Simulation summary

ScGaAl2O6 (R3) was studied in DFT (PBEsol), where its cell length a equals 4.979 Å, its lattice parameter c equals 13.24 Å, its volumetric mass density equals 4.637 g/cm³, its average nearest-neighbor distance equals 1.899 Å, its shortest Ga nearest-neighbour distance equals 1.948 Å and its longest center-to-vertex distance in the Ga coordination polyhedron equals 2.078 Å. Hf3ZrO8 (P1) was studied in r2SCAN meta-GGA, where its cell length a equals 5.108 Å, its cell length b equals 5.177 Å, its lattice parameter c equals 5.284 Å, its volumetric mass density equals 9.092 g/cm³, its average nearest-neighbor distance equals 2.070 Å and its shortest O nearest-neighbour distance equals 2.032 Å. Within PBE+D3(BJ), ordered In0.75Ga0.25Se0.75S0.25 (P3m1) (under biaxial strain of +1.5% in the (0001) plane) is found to have a cell length a of 3.984 Å, a lattice parameter c of 16.29 Å, a volumetric mass density of 5.065 g/cm³, an average nearest-neighbor distance of 2.600 Å, a shortest S nearest-neighbour distance of 2.558 Å and a longest center-to-vertex distance in the S coordination polyhedron of 2.558 Å. Within DFT (PBEsol), SnGe2O6 (C2) is found to have a cell length a of 9.093 Å, a cell length b of 4.937 Å, a lattice parameter c of 5.880 Å, a volumetric mass density of 4.529 g/cm³, an average nearest-neighbor distance of 1.788 Å and a conventional unit cell angle β of 90.15 °. Within DFT (PBEsol), Sr3HfTiO7 (I4mm) is found to have a cell length a of 4.006 Å, a lattice parameter c of 20.45 Å, a volumetric mass density of 6.085 g/cm³ and an average nearest-neighbor distance of 2.123 Å. CuGaSTe (I2_12_12_1) was studied in DFT (PBE), where its cell length a equals 5.708 Å, its cell length b equals 5.765 Å, its lattice parameter c equals 11.43 Å, its volumetric mass density equals 5.175 g/cm³, its average nearest-neighbor distance equals 2.420 Å and its shortest Te nearest-neighbour distance equals 2.596 Å. Within DFT (PBEsol), W2MoSi6 (C222) (under biaxial strain of +1.2% in the (100) plane) is found to have a cell length a of 4.547 Å, a cell length b of 8.025 Å, a lattice parameter c of 6.669 Å, a volumetric mass density of 8.627 g/cm³, an average nearest-neighbor distance of 2.577 Å and a shortest Si nearest-neighbour distance of 2.570 Å. Experimentally, WS2 (hexagonal, P63/mmc) has a density of 7.5 g/cm³ (298 K). WS2 (R-3m) was studied in rev-vdW-DF2, where its cell length a equals 3.174 Å, its lattice parameter c equals 18.29 Å, its volumetric mass density equals 7.742 g/cm³, its average nearest-neighbor distance equals 2.431 Å and its shortest interatomic distance involving W equals 2.431 Å. Within DFT (PBE), GeAs2STe3 (Imm2) (under 1 GPa pressure) is found to have a cell length a of 5.678 Å, a cell length b of 5.704 Å, a lattice parameter c of 11.70 Å, a volumetric mass density of 5.588 g/cm³, an average nearest-neighbor distance of 2.571 Å and a shortest S nearest-neighbour distance of 2.335 Å. Within DFT (PBEsol), MnCoPdNi (Pmmm) (under biaxial strain of -0.5% in the (001) plane) is found to have a cell length a of 3.583 Å, a cell length b of 3.598 Å, a lattice parameter c of 3.693 Å, a volumetric mass density of 9.729 g/cm³, an average nearest-neighbor distance of 2.539 Å and a shortest Co nearest-neighbour distance of 2.539 Å. Cd6S3SeTe2 (P3m1) was studied in DFT (PBEsol), where its cell length a equals 4.308 Å, its lattice parameter c equals 21.14 Å, its volumetric mass density equals 5.399 g/cm³, its average nearest-neighbor distance equals 2.608 Å, its shortest Se nearest-neighbour distance equals 2.621 Å and its longest center-to-vertex distance in the Se coordination polyhedron equals 2.639 Å. Cd3S2Se (C2/m) was studied in DFT (PBEsol), where its cell length a equals 16.88 Å, its cell length b equals 3.879 Å, its lattice parameter c equals 7.782 Å, its volumetric mass density equals 6.426 g/cm³, its average nearest-neighbor distance equals 2.676 Å and its conventional unit cell angle β equals 103.0 °. Within DFT (PBEsol), an atomically thin sheet of P2Se3 (in-plane uniaxial ε = +1%, ⊥ shortest lattice translation) is found to have a cell length a of 4.201 Å, a cell length b of 11.55 Å, an average nearest-neighbor distance of 2.288 Å, an out-of-plane distance between the outermost atoms of 2.777 Å, a shortest P nearest-neighbour distance of 2.280 Å and a longest center-to-vertex distance in the P coordination polyhedron of 2.323 Å. When unstrained Ti3O (P312) is measured, a = 5.142, c = 14.308 Å (cell quoted from ICSD entry 36055). Within DFT (PBEsol), Ti3O (P312) (under biaxial strain of -2% in the (0001) plane) is found to have a cell length a of 4.996 Å, a lattice parameter c of 14.26 Å, a volumetric mass density of 5.160 g/cm³, an average nearest-neighbor distance of 2.080 Å, a shortest Ti nearest-neighbour distance of 2.079 Å and a longest center-to-vertex distance in the Ti coordination polyhedron of 2.083 Å. Within DFT (PBEsol), Cu2NiSn (Pm) is found to have a cell length a of 4.674 Å, a cell length b of 4.271 Å, a lattice parameter c of 5.324 Å, a volumetric mass density of 9.515 g/cm³, an average nearest-neighbor distance of 2.578 Å and a conventional unit cell angle β of 90.52 °. Within r2SCAN meta-GGA, Sn2Si2CGe3 (R3m) is found to have a cell length a of 3.948 Å, a lattice parameter c of 39.21 Å, a volumetric mass density of 4.927 g/cm³ and an average nearest-neighbor distance of 2.370 Å. As measured, CuInW2O8 (C2/c) has a = 9.658, b = 11.65, c = 4.986 Å (X-ray diffraction, on the paper's own axes). Within DFT (PBEsol), CuInW2O8 (C2/c) is found to have a cell length a of 9.544 Å, a cell length b of 11.63 Å, a lattice parameter c of 4.979 Å, a volumetric mass density of 8.101 g/cm³, an average nearest-neighbor distance of 1.899 Å and a conventional unit cell angle β of 91.62 °. Within DFT (PBE), ordered Ta0.5Nb0.5Se4 (P422) (under biaxial strain of +0.8% in the (001) plane) is found to have a cell length a of 6.040 Å, a lattice parameter c of 6.467 Å, a volumetric mass density of 6.374 g/cm³, an average nearest-neighbor distance of 2.613 Å, a shortest Se nearest-neighbour distance of 2.593 Å and a longest center-to-vertex distance in the Se coordination polyhedron of 2.697 Å. Within DFT (PBEsol), Mg4SnGeSi2N8 (P1) (-2% uniaxial strain along [001]) is found to have a cell length a of 5.183 Å, a cell length b of 5.516 Å, a lattice parameter c of 6.504 Å, a volumetric mass density of 4.079 g/cm³, an average nearest-neighbor distance of 1.865 Å and a shortest N nearest-neighbour distance of 1.735 Å. Within DFT (PBE), YNiGaAl2 (Pnma) is found to have a cell length a of 8.110 Å, a cell length b of 4.045 Å and a lattice parameter c of 10.68 Å. Experiment gives YRh3C (Pm-3m) a = 4.126 Å (powder). Within DFT (PBEsol), YRh3C (Pm-3m) is found to have a cell length a of 4.122 Å, a volumetric mass density of 9.712 g/cm³ and an average nearest-neighbor distance of 2.232 Å. B4NAs3 (Pmm2) was studied in DFT (PBE), where its cell length a equals 3.231 Å, its cell length b equals 6.471 Å, its lattice parameter c equals 4.506 Å, its volumetric mass density equals 4.971 g/cm³ and its average nearest-neighbor distance equals 1.838 Å. SrCaTa2O6 (I-42m) was studied in DFT (PBEsol), where its cell length a equals 5.593 Å, its lattice parameter c equals 8.047 Å, its volumetric mass density equals 7.726 g/cm³, its average nearest-neighbor distance equals 2.124 Å, its shortest Ta nearest-neighbour distance equals 2.012 Å and its longest center-to-vertex distance in the Ta coordination polyhedron equals 2.014 Å. Au6In4SnBi (C2/m) (-3.6% biaxial strain in the (010) plane) was studied in DFT (PBE), where its cell length a equals 14.19 Å, its cell length b equals 5.328 Å, its lattice parameter c equals 9.192 Å, its volumetric mass density equals 11.80 g/cm³, its average nearest-neighbor distance equals 2.806 Å and its shortest Au nearest-neighbour distance equals 2.764 Å.